compound & space group & functional & net magnetic moment [μB/atom] & observed \\
\hline
AuBe5-type ZrNi5 & F-43m & r2SCAN & 0.26 & - \\
HfTi2Fe9 & R-3m, no. 166 & r2SCAN & 1.47 & - \\
GdNi2 & Fd-3m, no. 227 & r2SCAN & 2.35 & saturation moment per atom = 2.307 μB (magnetization) \\
V2Mn2Co2GeSi & P-4m2, no. 115 & r2SCAN & 0.25 & - \\
Mn5SiC & Cmcm & r2SCAN & 0.76 & Mn5SiC (Cmc21): net moment = 0.3 μB/atom (at 3 K, by magnetisation measurements, on a powder) \\
CoRhSb2 & Pmma & r2SCAN & 0.00 & - \\
Ag3MnBr2F6 & C2/m, no. 12 & r²SCAN+U & 0.19 & - \\
AgBiF5 & C2/c, no. 15 & r2SCAN & 0.00 & - \\